At the DD-RSH-CAM with spin-orbit coupling level, Ga2Ge2O7 (space group C2/c) shows a calculated excess of the least direct gap over the band gap by DD-RSH-CAM of 0.00 eV.
According to optB86b-vdW, intermetallic Sr3Ir (space group #63) has a net moment of 0.00 μB per atom.
According to r²SCAN+U, the (010) Ni5ZrO4(BO3)2 surface (space group #62) has a surface energy of 1.33 J/m².
At the r²SCAN level, the (11-2) surface of Mn5Ga (space group C2/m) shows a surface energy of 1.66 J/m².
According to r²SCAN, Li2CdTiO4 (lithium cadmium titanium oxide) (space group #91) has an energy of formation of -2.40 eV per atom.
At the HSE06 level, SrCu2GeSe4 (space group Ama2) shows a net moment of 0.00 μB per atom.
According to r²SCAN, ScCrO3 (space group Pnma) has an elongation of the equilibrium shape of 1.01, a flatness of the equilibrium shape of 1.1, a mean surface energy of the equilibrium shape of 1.74 J/m², a formation energy of a 5 nm particle of -2.988 eV per atom and a sphericity of the equilibrium shape of 0.921.
At the r²SCAN+rVV10 level, a (110)-oriented surface of Bi3SnS6 (bismuth tin sulfide) (space group #36) shows a surface energy of 0.44 J/m².
At the HSE06 level, SrIn2As2 (strontium indium arsenide) (space group #194) shows a calculated least direct gap of 0.26 eV.
At the r²SCAN+rVV10 level, CdGa2Se2S2 (space group #5) shows a net moment of 0.00 μB per atom.
According to HSE06, La7YCu16O32 (lanthanum yttrium copper oxide) (space group #5) has a density of 6.48 g/cm³ and an energy above competing phases of 10 meV/atom.
According to r²SCAN, perovskite GdInO3 (remark: the magnetic order is undecided) has a largest atomic moment of 6.85 μB, a magnetisation of 0.00 T and a lead of parallel spins over the best other order of -1 meV per magnetic atom.
At the r²SCAN level, intermetallic ThAu2Al2 (space group #129) shows a bulk modulus of 126 GPa.
At the r²SCAN level, TlBO3 (space group #167) shows a density of 7.58 g/cm³, an energy above competing phases of -33 meV/atom and a cohesive energy of 5.06 eV/atom.
According to r²SCAN, the (001) CeMg2Si2-type BaPd2As2 surface has a work function of 1.97 eV.
According to r²SCAN, MgAl10O16 (magnesium aluminum oxide) (space group #160) has a volume of 9.3 Å³ per atom.
At the HSE06 level, Ca4ZrN4 (calcium zirconium nitride) (space group #2) shows a calculated band gap of 2.16 eV.
At the the study of a defect (r²SCAN, against HSE06's band edges) level, an oxygen interstitial (O(i)) in PdSi64 (palladium silicide) (space group #215) shows a defect's formation energy in mid-gap, under the growth that favours it of 1.93 eV and an interstitial's formation energy in mid-gap, from its element of -2.60 eV.
At the r²SCAN level, YMnSi (yttrium manganese silicide) (space group #62) shows a bulk modulus of 84 GPa.
According to GGA-PBEsol, intermetallic Mg3Au6In (space group #11) has a volume of 17.6 Å³ per atom.
At the r²SCAN level, CuMg31O32 (space group P4/mmm) shows a density of 3.71 g/cm³, an energy above competing phases of 9 meV/atom and a cohesive energy of 5.20 eV/atom.
According to r²SCAN, the (331) surface of LuScRh2 (space group Fm-3m) has a work function of 3.55 eV.
At the HSE06 level, In2SnTe (indium tin telluride) (space group #122) shows a calculated least direct gap of 0.34 eV.
According to r²SCAN, Cu4Mo5O17 (copper molybdenum oxide) (space group #2) has a net moment of 0.00 μB per atom.
At the r²SCAN level, TlAgTe (space group Pnma) shows an energy of formation of -0.27 eV per atom. In the lab, TlAgTe (Pnma) shows a formation enthalpy of -64 kJ/mol (at 298 K, by electromotive force measurements).
According to r²SCAN, the (203) surface of SrZr2N3 (space group Pnma) has a work function of 2.16 eV.
At the HSE06 level, Y2FeCrO6 (yttrium iron chromium oxide) (space group #14) shows a calculated least direct gap of 3.53 eV.
According to r²SCAN, a (210)-oriented surface of Co7InN2 (cobalt indium nitride) (space group #225) has a surface energy of 1.70 J/m².
According to r²SCAN, a (010)-oriented surface of LaGaTe2 (lanthanum gallium telluride) (space group #26) has a work function of 4.25 eV.
At the RPBE level, the (001) intermetallic Ba4Mg surface (space group #139) shows an adsorption energy of whole NH3 in RPBE of -0.41 eV.
At the r²SCAN+rVV10 level, Cu8Si (copper silicide) (space group #63) shows a bulk modulus of 173 GPa.
According to r²SCAN, a (01-12)-oriented surface of Ti3PtN (titanium platinum nitride) (space group #167) has a surface energy of 2.31 J/m².